revPBE gives CsCl-type thallium chloride a modulus of elasticity in shear (isotropic) of 4.73 GPa, an orientation-averaged Young's modulus of 12.9 GPa, an effective isotropic Poisson ratio of 0.367, an elastic stiffness coefficient c11 of 33.9 GPa, an elastic stiffness coefficient c12 of 7.3 GPa and an elastic stiffness coefficient c13 of 7.3 GPa. In the lab, TlCl (Pm-3m) shows a shear modulus of 9.3 GPa, a Young's modulus of 24 GPa, a Poisson's ratio of 0.33 (CsCl type, 300 K, Hill average from single-crystal constants, ultrasonic pulse), a C11 of 40.1 GPa (single crystal) and a C12 of 15.3 GPa (single crystal). r2SCANh gives rock-salt NaCl (space group Fm-3m) a modulus of elasticity in shear (isotropic) of 17.1 GPa, an orientation-averaged Young's modulus of 42.5 GPa, an effective isotropic Poisson ratio of 0.241, an elastic stiffness coefficient c11 of 58.9 GPa, an elastic stiffness coefficient c12 of 11.6 GPa and an elastic stiffness coefficient c13 of 11.6 GPa. Experimentally, it has a shear modulus of 15 GPa (300 K), a Young's modulus of 39.96 GPa, a Poisson's ratio of 0.255 (rock salt, 295 K, Hill average of measured single-crystal constants, ultrasonic pulse), a C11 of 48.6 GPa (NaCl type, single crystal) and a C12 of 13.11 GPa (single crystal, 300 K). B3LYP predicts that cubic europium(II) fluoride has a modulus of elasticity in shear (isotropic) of 31.6 GPa, an orientation-averaged Young's modulus of 82.0 GPa, an effective isotropic Poisson ratio of 0.300, an elastic stiffness coefficient c11 of 117 GPa, an elastic stiffness coefficient c12 of 44.1 GPa and an elastic stiffness coefficient c13 of 44.1 GPa. Experiment gives it a shear modulus of 30.81 GPa (fluorite, 300 K, Hill average, ultrasonic pulse), a Poisson's ratio of 0.294 (fluorite, 300 K, Hill average, ultrasonic pulse), a C11 of 107.4 GPa (fluorite, single crystal, 300 K, ultrasonic) and a C12 of 50.1 GPa (fluorite, single crystal, 77 K, ultrasonic). r2SCAN+rVV10 gives fcc iridium (space group Fm-3m) a modulus of elasticity in shear (isotropic) of 247 GPa, an orientation-averaged Young's modulus of 613 GPa, an effective isotropic Poisson ratio of 0.240, an elastic stiffness coefficient c11 of 655 GPa, an elastic stiffness coefficient c12 of 261 GPa and an elastic stiffness coefficient c13 of 261 GPa. In the lab, it shows a shear modulus of 208 GPa (293 K), a Young's modulus of 520 GPa (291 K), a Poisson's ratio of 0.262 (fcc, 298 K, annealed), a C11 of 590 GPa (fcc) and a C12 of 242 GPa (single crystal, 300 K). vdW-DF2 gives rhombohedral Sb2Te3 (space group R-3m) a modulus of elasticity in shear (isotropic) of 12.5 GPa, an orientation-averaged Young's modulus of 31.2 GPa, an effective isotropic Poisson ratio of 0.248, an elastic stiffness coefficient c11 of 53.9 GPa, an elastic stiffness coefficient c12 of 13.8 GPa and an elastic stiffness coefficient c13 of 12.2 GPa. In the lab, it shows a shear modulus of 18 GPa (polycrystal, 300 K, resonant ultrasound) and a Young's modulus of 45 GPa (polycrystal, 300 K, resonant ultrasound). SCAN predicts that pyrite-type platinum diantimonide (space group Pa-3) has a modulus of elasticity in shear (isotropic) of 73.5 GPa, an orientation-averaged Young's modulus of 184 GPa, an effective isotropic Poisson ratio of 0.253, an elastic stiffness coefficient c11 of 256 GPa, an elastic stiffness coefficient c12 of 58.6 GPa and an elastic stiffness coefficient c13 of 58.6 GPa. In the lab, PtSb2 (Pa-3) shows a C11 of 260 GPa (pyrite, single crystal, 298 K, ultrasonic pulse-echo) and a C12 of 68 GPa (pyrite, single crystal, 298 K, ultrasonic pulse-echo). revPBE+D3 predicts that cubic Laves phase HfV2 has a modulus of elasticity in shear (isotropic) of 7.04 GPa, an orientation-averaged Young's modulus of 20.8 GPa, an effective isotropic Poisson ratio of 0.478, an elastic stiffness coefficient c11 of 170 GPa, an elastic stiffness coefficient c12 of 152 GPa and an elastic stiffness coefficient c13 of 152 GPa. In experiments on it, the Poisson's ratio is 0.37 (300 K, ultrasonic), the C11 is 128 GPa (Laves C15, 200 K) and the C12 is 102 GPa (Laves C15, 200 K). r2SCAN+D4 predicts that sillenite-type bismuth silicon oxide has a modulus of elasticity in shear (isotropic) of 34.4 GPa, an orientation-averaged Young's modulus of 88.2 GPa, an effective isotropic Poisson ratio of 0.282, an elastic stiffness coefficient c11 of 138 GPa, an elastic stiffness coefficient c12 of 32.4 GPa and an elastic stiffness coefficient c13 of 32.4 GPa. In the lab, it shows a shear modulus of 33 GPa, a Young's modulus of 84 GPa, a Poisson's ratio of 0.28, a C11 of 129.8 GPa and a C12 of 30.2 GPa.